rutile TiO2 with 2 La_Ti and 1 V_O per 8-f.u. cell, lowest-energy configuration found, (110) film epitaxially strained to SnO2, space group P1, axes of the ideal rutile cell with a ≤ b / r²SCAN+rVV10 (remark: not checked against measurements; the rutile cell is probably only metastable; the rutile cell is partly reconstructed; for one orientation of the dopants) / lattice constant a: 4.860 Å / lattice constant b: 4.981 Å / lattice constant c: 3.230 Å / volume per formula unit: 37.64 Å³ / largest deviation of a cell angle from 90°: 14.4 degrees
B3-type Al0.75Sc0.25N with Gd at 16.7% cation-site occupancy, fully relaxed, single Al28Sc12Gd8N48 SQS / DFT (LDA) (remark: not checked against measurements) / lattice constant a: 4.601 Å
Rh8Ca3B6 (space group Fmmm), lattice parameters a < b < c / DFT-r2SCAN / lattice constant a: 5.499 Å / lattice constant b: 9.724 Å / lattice constant c: 17.013 Å [measured: a = 5.5, b = 9.698, c = 17.047 Å (diffraction, on the paper's own axes)]
GaRhLi2 (space group F-43m) / DFT-PBEsol / lattice constant a: 5.915 Å [measured: a = 6.032 Å (diffraction)]
wurtzite-type GaN with indium substituted on 33.3% of the cation sites, (0001) epitaxial film, -2% biaxial strain, alloy modeled by one Ga32In16N48 SQS / DFT (LDA) (remark: not checked against measurements) / lattice constant a: 3.203 Å / lattice constant c: 5.377 Å
polar orthorhombic (Pca21) Hf0.5Zr0.5O2 with Ge on 3.12% of the cation sites and Ti on 3.12% of the cation sites, fully relaxed, single Hf15Zr15GeTiO64 SQS / DFT (LDA) (remark: not checked against measurements) / lattice constant a: 5.199 Å / lattice constant b: 4.977 Å / lattice constant c: 5.002 Å
wurtzite-type GaN with boron substituted on 16.7% of the cation sites, (0001) epitaxial film, -3% biaxial strain, alloy modeled by one Ga40B8N48 SQS / DFT-PBEsol (remark: not checked against measurements) / lattice constant a: 2.982 Å / lattice constant c: 5.123 Å
wurtzite Al0.83Sc0.17N with O on 6.25% of the anion sites and compensating vacancies on 2.08% of the cation sites, stress-free, one quasi-random Al39Sc8N45O3 cell / DFT-HSE06 (remark: not checked against measurements) / lattice constant a: 3.184 Å / lattice constant c: 4.975 Å
polar orthorhombic (Pca21) HfO2 with Gd on 3.12% of the cation sites and Ta on 3.12% of the cation sites, fully relaxed, single Hf30GdTaO64 SQS / DFT-PBEsol (remark: not checked against measurements) / lattice constant a: 5.235 Å / lattice constant b: 5.026 Å / lattice constant c: 5.050 Å
layered hexagonal GaN doped with 58.3 cat% Sc, held flat, fully relaxed, single Sc28Ga20N48 SQS / DFT-PBEsol / lattice constant a: 3.550 Å / lattice constant c: 4.482 Å
polar o-ZrO2 with 6.25% of the cations replaced by Ce, (111) epitaxial film, +1% biaxial strain, alloy modeled by one Zr30Ce2O64 SQS / DFT (LDA) (remark: not checked against measurements) / lattice constant a: 5.248 Å / lattice constant b: 5.067 Å / lattice constant c: 5.078 Å
w-Al0.75Sc0.25N with 6.25% Si and 2.08% compensating vacancies on the cation sublattice, (0001) epitaxial film, -2% biaxial strain, alloy modeled by one Al32Sc12Si3N48 SQS / r²SCAN+rVV10 (remark: not checked against measurements) / lattice constant a: 3.148 Å / lattice constant c: 5.085 Å
B3-type GaN with Y at 50% cation-site occupancy, fully relaxed, single Ga24Y24N48 SQS / r²SCAN+rVV10 (remark: not checked against measurements) / lattice constant a: 4.864 Å
Y-doped rocksalt Al0.67Sc0.33N with 12.5% of the cation sites substituted, fully relaxed, single Al26Sc16Y6N48 SQS / r²SCAN+rVV10 (remark: not checked against measurements) / lattice constant a: 4.351 Å
HfCuSiAs (space group P4/nmm) / DFT-r2SCAN / lattice constant a: 3.622 Å / lattice constant c: 9.671 Å [measured: a = 3.634, c = 9.601 Å]
Li/Si co-substituted wurtzite AlN with cation-site fractions of 8.33% Li and 16.7% Si, fully relaxed, single Al36Si8Li4N48 SQS / DFT-HSE06 (remark: not checked against measurements) / lattice constant a: 3.083 Å / lattice constant c: 4.943 Å
polar orthorhombic (Pca21) HfO2 with Gd on 6.25% of the cation sites, Ti on 3.12% of the cation sites and compensating vacancies on 1.56% of the O sites, stress-free, one quasi-random Hf29Gd2TiO63 cell / r²SCAN+rVV10 (remark: not checked against measurements) / lattice constant a: 5.236 Å / lattice constant b: 5.046 Å / lattice constant c: 5.074 Å
rutile TiO2 with 1 Al for Ti and 1 interstitial H in 8 formula units, lowest arrangement found, (001) film at -2% biaxial strain, space group P1, the ideal rutile cell's axes a ≤ b / DFT-PBEsol (remark: not checked against measurements) / lattice constant a: 4.436 Å / lattice constant b: 4.555 Å / lattice constant c: 2.972 Å / volume per formula unit: 30.03 Å³ / largest deviation of a cell angle from 90°: 0.8 degrees
polar orthorhombic (Pca21) ZrO2 with Y on 6.25% of the cation sites and Ta on 6.25% of the cation sites, (001) film at -2% biaxial strain, one quasi-random Zr28Y2Ta2O64 cell / r²SCAN+rVV10 (remark: not checked against measurements) / lattice constant a: 5.168 Å / lattice constant b: 4.967 Å / lattice constant c: 5.161 Å
wurtzite GaN with Ca on 8.33% of the cation sites and Si on 8.33% of the cation sites, stress-free, one quasi-random Ga40Ca4Si4N48 cell / DFT-HSE06 (remark: not checked against measurements) / lattice constant a: 3.209 Å / lattice constant c: 5.214 Å
wurtzite-type GaN with boron substituted on 8.33% of the cation sites, (0001) epitaxial film, -1% biaxial strain, alloy modeled by one Ga44B4N48 SQS / DFT-PBEsol (remark: not checked against measurements) / lattice constant a: 3.098 Å / lattice constant c: 5.127 Å
Ca/Ti co-doped zinc-blende GaN (16.7% Ca and 16.7% Ti, as fractions of cation sites), fully relaxed, single Ga32Ca8Ti8N48 SQS / DFT (LDA) (remark: not checked against measurements) / lattice constant a: 4.584 Å
wurtzite AlN with Sr on 8.33% of the cation sites and Sn on 8.33% of the cation sites, stress-free, one quasi-random Al40Sr4Sn4N48 cell / DFT-r2SCAN (remark: not checked against measurements) / lattice constant a: 3.210 Å / lattice constant c: 5.139 Å
polar o-ZrO2 with 18.8% of the cations replaced by Lu and 4.69% of the O sites left vacant as compensation, fully relaxed, single Zr26Lu6O61 SQS / r²SCAN+rVV10 (remark: not checked against measurements; the polar phase is strongly distorted) / lattice constant a: 5.225 Å / lattice constant b: 5.119 Å / lattice constant c: 5.131 Å